{"compound": "IrAgCuGa", "space_group": "F-43m", "method": "LDA", "DOS within ~0.2 eV of E_F [states/eV per atom]": 0.358, "average electron speed at the Fermi level [10⁵ m/s]": 7.535}
{"compound": "PtS (platinum monosulfide)", "space_group": "P4₂/mmc, no. 131", "system": "(110)-plane biaxial strain: -1.6%", "method": "HSE06", "remark": "without LO-TO splitting", "highest Γ-point phonon frequency [1/cm]": 494}
{"compound": "AgMg2GaSe4", "space_group": "I-42m", "method": "PBEsol", "hole eff. mass (directional harmonic avg.) [m₀]": 0.409, "modulus of rigidity (Hill average) [GPa]": 16.19, "polycrystalline Young's modulus (Hill) [GPa]": 44.08, "elastic modulus C11 [GPa]": 67.48, "elastic modulus C12 [GPa]": 48.03}
{"compound": "AlB2-type chromium diboride", "space_group": "P6/mmm, no. 191", "system": "under biaxial strain of +2.25% in the (112̄0) plane, other dimensions fixed", "method": "SOGGA", "DOS within ~0.2 eV of E_F [states/eV per atom]": 0.916, "average electron speed at the Fermi level [10⁵ m/s]": 2.529, "spin polarisation near the Fermi level [%]": 58.86, "maximum spin magnetic moment on a single atom [Bohr magnetons]": 0.651, "strain-induced change in total energy [meV/atom]": 14.57, "average in-plane normal stress (+ tensile, − compressive) [GPa]": 13.23, "measured": "unstrained CrB2 (hexagonal C32 (AlB2-type), P6/mmm): ordered moment 0.5 μB (single crystal, for Cr, neutron scattering)"}
{"compound": "HfV₂Mn", "space_group": "Immm, no. 71", "method": "PBEsol", "DOS within ~0.4 eV of E_F [states/eV per atom]": 1.036, "highest Γ-point phonon frequency of the simulation cell [1/cm]": 267.1}
{"compound": "NiSc", "space_group": "Pm-3m", "method": "BEEF-vdW", "DOS within ~0.4 eV of E_F [states/eV per atom]": 0.719}
{"compound": "K₆PbGeSe₆", "space_group": "Cm, no. 8", "method": "r²SCAN", "highest Γ-point phonon frequency of the simulation cell [1/cm]": 292.4, "E_mix (ref. K₃GeSe₃ and K₃PbSe₃, both C2/m) [meV/atom]": -3.342}
{"compound": "ordered GaAs₀.₅Sb₀.₅", "space_group": "P3m1, no. 156", "system": "6 GPa", "method": "HSE06", "calculated band gap [eV]": 0.34, "measured": "GaAs0.5Sb0.5 (alloy, F-43m) at ambient pressure: band gap 0.81 eV"}
{"compound": "ordered Hf₀.₅Ti₀.₅Au", "space_group": "P4mm, no. 99", "system": "5 GPa", "method": "PET-OMat-S (machine-learned potential)", "volume per atom [Å^3/atom]": 17.8}
{"compound": "Nb₄TaCN₄", "space_group": "P6̄m2, no. 187", "method": "PBEsol+DMFT", "largest long-lived d-shell local moment in the paramagnetic state [Bohr magnetons]": 0.077, "highest instantaneous on-site magnetic moment of the d electrons [Bohr magnetons]": 1.623, "mass enhancement factor": 1.075}
{"compound": "LiHfIrGe", "space_group": "F4̄3m, no. 216", "system": "shear strain of +4.5% between the [001] and [110] directions", "method": "BEEF-vdW", "calculated direct band gap [eV]": 1.158}
{"compound": "ordered Sn₀.₂₅Ge₀.₅Si₀.₂₅O₂", "space_group": "Immm, no. 71", "method": "PET-OMAD-S (machine-learned potential)", "volume per atom [Å^3/atom]": 9.7}